DFT results

VNiGe (Pnma)
functional: r2SCAN meta-GGA
atomic volume: 13.2 A^3/atom

1T-zirconium disulfide (#164)
functional: r2SCAN+rVV10
bulk modulus K: 37 GPa
lab value: bulk modulus = 32.7 GPa (powder, synchrotron XRD without pressure medium)